With r²SCANh, we obtain for sodium hydroselenide (R3m, No. 160) a calculated smallest valence-to-conduction band gap at the same k-point of 3.774 eV.
Calculations on Ca6PtO8 (Fm-3m, No. 225) with RS-DDH yield a calculated smallest valence-to-conduction band gap at the same k-point of 4.528 eV.
Calculations on MgCdO2 (R-3m, No. 166) with HSE06 yield a calculated smallest valence-to-conduction band gap at the same k-point of 3.228 eV.
Calculations on BeCdSeTe (Pmm2) (+1% uniaxial strain along [001]) with HSE06 yield a calculated smallest valence-to-conduction band gap at the same k-point of 1.801 eV.
With HSE06+D3(BJ), we obtain for Sb2SnSe5 (P1, No. 1) a calculated smallest valence-to-conduction band gap at the same k-point of 2.290 eV.
With HSE06, we obtain for 3R beta-CuCNS (R3m) (+1% uniaxial strain along [11-20]) a calculated smallest valence-to-conduction band gap at the same k-point of 3.753 eV. As measured, CuCNS (rhombohedral beta-CuCNS, R3m) has a smallest direct gap of 3.84 eV (film, UV-vis absorption).
With ωB97X, we obtain for Zr3GeO8 (I-42m, No. 121) a calculated smallest valence-to-conduction band gap at the same k-point of 11.19 eV.
Calculations on GaAl2PAs2 (I-4m2) (+2% uniaxial strain along [001]) with DD-r²SCANH yield a calculated smallest valence-to-conduction band gap at the same k-point of 2.343 eV.
Calculations on LaTeCl (Pnma, No. 62) with HSE06 yield a calculated smallest valence-to-conduction band gap at the same k-point of 1.592 eV.
Calculations on GaN (P42/mnm) (at 12 GPa) with GW (G0W0@HSE06) yield a calculated smallest valence-to-conduction band gap at the same k-point of 4.020 eV. As measured, GaN (wurtzite, P63mc) at ambient pressure has a band gap of 3.4 eV (optical).
Calculations on tetragonal scheelite BiVO4 (I41/a) (+1.5% biaxial strain in the (110) plane) with HSE06 yield a calculated smallest valence-to-conduction band gap at the same k-point of 3.439 eV.
Calculations on ScAlN2 (Pmmn, No. 59) (+3% uniaxial deformation along [100], cell otherwise fixed) with r²SCAN yield a calculated smallest valence-to-conduction band gap at the same k-point of 1.365 eV.
With sX-LDA, we obtain for AcRhH6 (R-3m, No. 166) (-3% biaxial strain parallel to (0001)) a calculated smallest valence-to-conduction band gap at the same k-point of 2.758 eV, a ΔE vs. the undeformed cell of 9.535 meV atom⁻¹ and an avg. in-plane stress (+ = tension) of -5.187 GPa.
Calculations on Pb3Cd2S3Te2 (R3m, No. 160) with HSE03+SOC yield a calculated smallest valence-to-conduction band gap at the same k-point of 0.823 eV.
With B3PW91, we obtain for BSi2As (I-42d, No. 122) ((001) plane strained biaxially by +1.5%, remaining dimensions unchanged) a calculated smallest valence-to-conduction band gap at the same k-point of 1.118 eV, a ΔE vs. the undeformed cell of 5.945 meV atom⁻¹ and an avg. in-plane stress (+ = tension) of 3.917 GPa.
Calculations on HfSnGe2O8 (I-4, No. 82) with HSE12s yield a calculated smallest valence-to-conduction band gap at the same k-point of 4.655 eV.
With DD-PBE0, we obtain for RbO4Cl (I-42m) a calculated smallest valence-to-conduction band gap at the same k-point of 11.02 eV.
With AK13, we obtain for gallium orthotantalate (Cmmm, No. 65) (+1% [100] uniaxial strain) a calculated smallest valence-to-conduction band gap at the same k-point of 2.672 eV.
Calculations on BaSi6N8O (Imm2) (-3.6% biaxial strain in the (001) plane, other dimensions held) with r²SCAN yield a calculated smallest valence-to-conduction band gap at the same k-point of 5.038 eV.
Calculations on AuGeP (R3m, No. 160) with B1WC yield a calculated smallest valence-to-conduction band gap at the same k-point of 2.023 eV.
With PBEsol+D3, we obtain for wurtzite beryllium sulphide (+2% biaxial strain parallel to (0001)) a calculated smallest valence-to-conduction band gap at the same k-point of 4.907 eV.
Calculations on Si3Ge2Sn (I-4m2) (at 2 GPa) with HSE12s yield a calculated smallest valence-to-conduction band gap at the same k-point of 0.693 eV.
Calculations on wurtzite-derived zinc antimony nitride with r²SCAN+D3(BJ) yield a calculated smallest valence-to-conduction band gap at the same k-point of 0.661 eV. In experiments on Zn2SbN3 (alloy, P63mc), the band gap is 1.55 eV (film, 4.25 K, near-band-edge photoluminescence).
With HSE06, we obtain for Mg5ZnO6 (P2/m, No. 10) a calculated smallest valence-to-conduction band gap at the same k-point of 5.699 eV.